DFT results

| formula | space group | theory | remark | estimated energy of Ce³⁺'s 5d-4f emission [eV] |
|---|---|---|---|---|
| GdClF2 | Cmcm | an estimate of Ce³⁺'s light (r2SCAN+U ΔSCF and a learned potential's force constants, scaled to measurement) | - | 4.32 |
| Sr2La2O5 | Cmce | an estimate of Ce³⁺'s light (PBEsol ΔSCF and a learned potential's force constants, scaled to measurement) | - | 2.30 |
| pyrochlore Gd2Hf2O7 | - | an estimate of Ce³⁺'s light (r2SCAN+U ΔSCF and a learned potential's force constants, scaled to measurement) | - | 3.24 |
| Sr2PO3N | Pnma | an estimate of Ce³⁺'s light (r2SCAN+U ΔSCF and a learned potential's force constants, scaled to measurement) | - | 3.20 |
| BaGe4O9 | P321 | an estimate of Ce³⁺'s light (r2SCAN+U ΔSCF and a learned potential's force constants, scaled to measurement) | - | 3.84 |
| KGd(CO3)2 | P3m1 | an estimate of Ce³⁺'s light (PBEsol ΔSCF and a learned potential's force constants, scaled to measurement) | in a strongly distorted host | 3.43 |
| BaHCl3 | P2_1/c | an estimate of Ce³⁺'s light (r2SCAN+U ΔSCF and a learned potential's force constants, scaled to measurement) | - | 3.49 |
| SrSeO3 | Pnma | an estimate of Ce³⁺'s light (PBEsol ΔSCF and a learned potential's force constants, scaled to measurement) | - | 3.36 |